rigid-ion Morse (force field) predicts that 2H-CuScO2 (biaxially strained by -1.6% in the (0001) plane) has an atomic volume of 12 Å^3/atom. Experiment gives unstrained CuScO2 (P63/mmc) a volume of 12.74 Å³/atom (290 K, diffraction). r2SCAN meta-GGA gives Co3Ba2O5 (Immm, no. 71) a total magnetic moment per atom of 0.0 Bohr magnetons per atom. DFT-LDA predicts that Mo3NbS8 (Pmm2, no. 25) has an atomic volume of 17 Å^3/atom. PBE+D3(BJ) gives ReVMo2S8 (P-6m2, no. 187) (biaxially strained by -1% in the (0001) plane) (remark: doubtful) an electronic DOS in a window of about ±0.4 eV centered on the Fermi energy of 0.377 states/eV per atom and a maximum spin magnetic moment on a single atom of 0.526 μ_B. DFT (PBE) predicts that Zn5Hg2S6Se (R3m, no. 160) (biaxially strained by -0.75% in the (0001) plane) has an atomic volume of 22 Å^3/atom. DFT-LDA predicts that AgInSSe (P3m1) (on the lattice of AuInSSe) has a mean Fermi speed of 2.922 10⁵ m/s. DFT (PBEsol) predicts that Pb2ZrHfO6 (I4mm) has a harmonic mean of the directional hole effective masses of 0.559 mₑ. PET-OMat-S (machine-learned potential) gives ordered Sc0.5Ga0.5N (P4/mmm, no. 123) (in the unit cell of ScInN2) a softest optical mode frequency at q = 0 (negative if unstable) of -160.6 cm^-1. DFT (PBE) predicts that SnCd5S5Se (P3m1, no. 156) (at a pressure of 0.5 GPa) has a m_e* of 0.23 mₑ. TPSS predicts that WS3 (Pm-3m, no. 221) (biaxially strained by +1.2% in the (111) plane) has a calculated electronic band gap of 0.0 eV. DFT (PBEsol) predicts that CaCdMg2Se4 (Cm, no. 8) has an isotropic shear modulus μ (Hill approximation) of 9.15 GPa, an isotropic Young's modulus in the Voigt–Reuss–Hill (VRH) scheme of 25.64 GPa, a Poisson's ratio (Hill) of 0.401, a polycrystalline P-wave velocity of 3.839 km s⁻¹ and a v_t (polycrystal) of 1.563 km s⁻¹. r2SCAN meta-GGA predicts that post-perovskite IrCaO3 has a spin polarisation near the Fermi level of -64.62 %.